DFT results

Within DFT-LDA, Mg3Zn2O5 (R-3m) (-4.5% biaxial strain in the (0001) plane, other dimensions held) is found to have a m_h* (harmonic average over directions) of 1.122 m_0. AlAs₄Ga₃ (Pm) was studied in SCAN, where its m_h* (harmonic average over directions) equals 0.122 m_0. Within PBE+D3(BJ), InO₉P₃ (Cc) (-0.8% (001) biaxial strain) (remark: doubtful) is found to have a m_h* (harmonic average over directions) of 3.163 m_0. Within GGA-PBE, GeSi7 (R3m) is found to have a m_h* (harmonic average over directions) of 0.201 m_0. GeO₈Si₃ (C2) (+0.8% (001) biaxial strain) was studied in PBE+D3(BJ), where its m_h* (harmonic average over directions) equals 2.362 m_0. BaSrHfZrO6 (P2/m) (at 4 GPa) was studied in SCAN, where its m_h* (harmonic average over directions) equals 1.236 m_0. Within DFT-LDA, a 2D sheet of GaTe (+1% equibiaxial in-plane strain) is found to have a m_h* (harmonic average over directions) of 0.326 m_0. Zn2CdGa2GeO8 (Cm) (-1% uniaxial strain along [010]) was studied in GGA-PBE (remark: doubtful), where its m_h* (harmonic average over directions) equals 2.258 m_0. Cl₉In₅ (R-3c) (+2.4% (0001) biaxial strain) was studied in LAK (remark: doubtful), where its m_h* (harmonic average over directions) equals 2.893 m_0. Within GGA-PBEsol, alpha-quartz GeO₂ (P3₂21) (remark: doubtful) is found to have a m_h* (harmonic average over directions) of 5.215 m_0. Mg₃SeTe₂ (P3m1) was studied in GGA-PBE, where its m_h* (harmonic average over directions) equals 0.453 m_0, its G_H equals 13.50 GPa, its polycrystalline Young's modulus (Hill) equals 36.10 GPa, its elastic stiffness constant C11 equals 58.36 GPa and its elastic stiffness constant C12 equals 27.33 GPa. Tl4V2O7 (P-3m1) (+2% uniaxial strain along [1-100]) was studied in r²SCAN, where its m_h* (harmonic average over directions) equals 0.726 m_0. Within SCAN, Zn4HfSnO8 (P2/m) (on the lattice of Cd4HfSnO8) (remark: doubtful) is found to have a m_h* (harmonic average over directions) of 1.191 m_0. Li8GeO6 (R-3) (+1.6% biaxial strain in the (0001) plane) was studied in GGA-PBEsol (remark: doubtful), where its m_h* (harmonic average over directions) equals 1.367 m_0. Within DFT-LDA, β-N₄Sn₃ (remark: doubtful: the gap is so narrow that the bands may be inverted) is found to have a m_h* (harmonic average over directions) of 2.286 m_0. Within GGA-PBEsol, Sr3CaHF7 (Amm2) (remark: doubtful) is found to have a m_h* (harmonic average over directions) of 9.060 m_0. Cd8SSeTe6 (Pmm2) was studied in PBE+D4, where its m_h* (harmonic average over directions) equals 0.217 m_0. Al₄As₂PSb (Amm2) was studied in GGA-PBEsol, where its m_h* (harmonic average over directions) equals 0.230 m_0. MgCl2 (P42/mnm) (+2% biaxial strain in the (001) plane) was studied in GGA-PBE, where its m_h* (harmonic average over directions) equals 1.681 m_0, its E(ε) − E(0) equals 2.678 meV per atom and its average of the two in-plane principal stresses (tension taken as positive) equals 0.942 GPa. Within PBEsol+D3, AsI₃ (R-3) (at p = 1.5 GPa) is found to have a m_h* (harmonic average over directions) of 0.843 m_0. Within GGA-PBE, Cd₄SSe₂Te (Pmm2) (-1.5% axial strain in the [100] direction) (remark: doubtful: the gap is so narrow that the bands may be inverted) is found to have a m_h* (harmonic average over directions) of 0.476 m_0. Within PBE+D3(BJ), Bi₂CaMg₂ (P-3m1) is found to have a m_h* (harmonic average over directions) of 0.102 m_0. Experiment gives it a hole mass of 0.46 m_e (single crystal, density-of-states mass from room-temperature Seebeck and Hall data). Within SCAN, HfO₄Zr (P-4m2) (+1% axial strain in the [110] direction) (remark: doubtful) is found to have a m_h* (harmonic average over directions) of 1.512 m_0. Within GGA-PBEsol, Sr4PtO6 (R-3c) (+2% uniaxial strain along [1-100]) (remark: doubtful) is found to have a m_h* (harmonic average over directions) of 2.931 m_0. Within mBJ, CdGeO₇SiSn (P1) (+2.4% axial strain in the [010] direction) (remark: doubtful) is found to have a m_h* (harmonic average over directions) of 2.362 m_0. Within GGA-PBEsol, Mo₂O₁₂STe (I4mm) (remark: doubtful) is found to have a m_h* (harmonic average over directions) of 1.997 m_0. Within GGA-PBE, Al₃AuLi₂O₆ (C2/m) is found to have a m_h* (harmonic average over directions) of 0.368 m_0. Within GGA-PBE, Zn2GeSiN4 (P21) (+4.5% shear strain between [001] and [010]) (remark: doubtful) is found to have a m_h* (harmonic average over directions) of 0.753 m_0. BiO₁₀P₄Ta (Pc) was studied in GGA-PBE (remark: doubtful), where its m_h* (harmonic average over directions) equals 1.816 m_0. CdMgO₄Zn₂ (Amm2) (+1.5% axial strain in the [010] direction) was studied in r2SCAN+D3(BJ), where its m_h* (harmonic average over directions) equals 0.674 m_0, its E(ε) − E(0) equals 0.902 meV per atom and its uniaxial normal stress (compression negative) equals 1.537 GPa. Within DFT-LDA, Al₄AsP₃ (Amm2) (-1% (001) biaxial strain) is found to have a m_h* (harmonic average over directions) of 0.291 m_0. N₈Si₃Zr₃ (R3) was studied in GGA-PBEsol (remark: doubtful), where its m_h* (harmonic average over directions) equals 1.502 m_0.